At the DFT (r2SCAN) level, WAl$_{12}$ (P3) shows a theoretical band gap of 0.00 eV. In the lab, OsP4 (P-1) shows a band gap of 0.6 eV (h, triclinic, powder, 450 to 500 K, thermal gap, twice the resistivity activation energy, resistivity vs temperature). At the hybrid DFT (HSE06) level, beta-osmium tetraphosphide shows a theoretical band gap of 1.99 eV. At the DD-r²SCANH with spin-orbit coupling level, GaO (R-3m) shows a theoretical band gap of 2.64 eV. At the hybrid DFT (HSE06) level, Na$_{6}$Ca(SO$_{4}$)$_{4}$ (P2$_{1}$/c) shows a theoretical band gap of 7.26 eV. At the hybrid DFT (HSE06) level, Ca$_{4}$PbO$_{5}$ (I4/m) shows a theoretical band gap of 3.48 eV. According to hybrid DFT (HSE06), InTa$_{4}$S$_{8}$ (R3m) has a theoretical band gap of 0.59 eV. According to DD-RSH-CAM with spin-orbit coupling, LiGe$_{6}$(BF$_{4}$)N$_{6}$F$_{6}$ (P2$_{1}$) has a theoretical band gap of 6.99 eV. At the hybrid DFT (HSE06) level, Mg$_{12}$As$_{3}$N$_{5}$ (Ia$\bar{3}$d) shows a theoretical band gap of 1.02 eV. At the DFT (r2SCAN) level, Na$_{4}$RuIr$_{3}$Ge$_{4}$ (P$\bar{4}$2m) shows a theoretical band gap of 0.00 eV. According to hybrid DFT (HSE06), Ga$_{9}$Al$_{7}$O$_{24}$ (P1) has a theoretical band gap of 5.30 eV. According to vdW-DF3-opt2, Ta2S (P4/nmm) has a theoretical band gap of 0.00 eV. Experiment gives Sr2InTaO6 (P21/c) a band gap of 3.84 eV (powder, diffuse reflectance). At the hybrid DFT (HSE06) level, double perovskite Sr$_{2}$InTaO$_{6}$ shows a theoretical band gap of 5.88 eV. Experiment gives NdGaO3 (Pnma) a band gap of 3.8 eV (single crystal). According to hybrid DFT (HSE06), perovskite NGO (remark: 4f levels left out) has a theoretical band gap of 5.60 eV. According to hybrid DFT (HSE06), Ge$_{2}$Si$_{17}$ (Imma) has a theoretical band gap of 0.86 eV. According to DFT (r2SCAN), Cs$_{2}$Ba$_{2}$Zn$_{3}$P$_{4}$ (P$\bar{3}$m1) has a theoretical band gap of 0.14 eV. At the DFT (r2SCAN) level, Ni$_{3}$Rh (Pm$\bar{3}$m) shows a theoretical band gap of 0.00 eV.